At the PBE level, AlGaO3 (#31) (-1% (001) biaxial strain) shows a volume of 13.6 Å³ per atom. At the PBEsol+SOC level, SnSe2 (P-3m1) (on the lattice of SnS2) shows a calculated band gap of 0.00 eV. In experiments on unstrained SnSe2 (CdI2 type (C6), P-3m1), the band gap is 1.0 eV (indirect). According to revPBE, Mg3WS6 (Fm-3m) has a density of states within about 0.2 eV of the Fermi level of 0.534 states/eV per atom. At the SevenNet-0 (machine-learned potential) level, RuMg2O4 (#64) shows a volume of 11.5 Å³ per atom. At the r2SCAN level, Ga5BN4Sb2 (#156) shows a density of states within about 0.4 eV of the Fermi level of 0.117 states/eV per atom. At the LDA level, Mg3BeO4 (#156) (remark: doubtful: it includes the strain energy of another functional's geometry) shows a formation energy of -2.96 eV per atom. According to PBE, tetragonal BaO2 (I4/mmm) (+5.4% shear strain between [001] and [100]) (remark: without LO-TO splitting) has a highest zone-center phonon frequency of 881 cm⁻¹. In experiments on unstrained BaO2 (I4/mmm), the highest zone-centre phonon is 843 cm⁻¹ (powder, Raman). According to mBJ, TiHfPb2O6 (#225) has a mean electron effective mass of 1.11 electron masses. At the AM05 level, Mo3GeSi5 (#8) shows a formation energy of -0.58 eV per atom. At the LDA level, AlB2-type titanium diboride shows a density of states within about 0.2 eV of the Fermi level of 0.126 states/eV per atom. At the PBE level, VTi3O8 (#12) shows a largest spin moment on one atom of 0.754 μB. At the PBE level, GaSbAs2 (#160) (remark: without LO-TO splitting) shows a highest zone-center phonon frequency of 210 cm⁻¹. According to B3LYP, Hf2GeSiO8 (Cmm2) has a calculated smallest direct gap of 4.869 eV. At the PBEsol level, a sheet of NiPtO4 shows a calculated band gap of 0.60 eV. At the LDA level, Zn2Ge3Pb3O8 (#99) (remark: doubtful: the gap is so narrow that the bands may be inverted) shows a mean electron effective mass of 0.56 electron masses. At the MACE-MPA-0 (machine-learned potential) level, C40 NbSi2 (P6422) (-3.6% biaxial strain in the (0001) plane) shows a volume of 14.0 Å³ per atom. Experiment gives unstrained NbSi2 (P6222) a volume of 14.60 Å³/atom (diffraction). According to revTPSS, Pb2CaSrS6 (#121) (remark: doubtful) has a density of states within about 0.2 eV of the Fermi level of 0.068 states/eV per atom. According to PBEsol, YScIn2N4 (R-3m) has a lattice constant a of 3.314 Å, a lattice constant c of 63.80 Å, a density of 6.886 g/cm³ and a mean distance to the nearest neighbour of 2.314 Å. According to PBE, Pd2Co3Si10 (#12) (lattice parameters set to Co3Ni2Si10 values) has a density of states within about 0.4 eV of the Fermi level of 0.197 states/eV per atom. According to PBEsol, YScSi2O7 (C2) (+2% biaxial strain in the (010) plane) has a longest distance from Y to its first shell of neighbours of 2.428 Å and a strain normal to the (010) plane of -2.032 %. According to PBE, cubic gallium(III) phosphide (remark: without LO-TO splitting) has a highest zone-center phonon frequency of 345 cm⁻¹. As measured, it has a highest zone-centre phonon of 367 cm⁻¹ (zinc blende, Raman spectroscopy). According to PBEsol+D3, ordered Cd0.5Zn0.5Te (#156) has a hole mass (harmonic mean over directions) of 0.223 m_e. According to MS2, CuInSn (I4mm) has a calculated band gap of 0.00 eV. According to PBE, GaInSc2S6 (#187) has a volume of 22.4 Å³ per atom.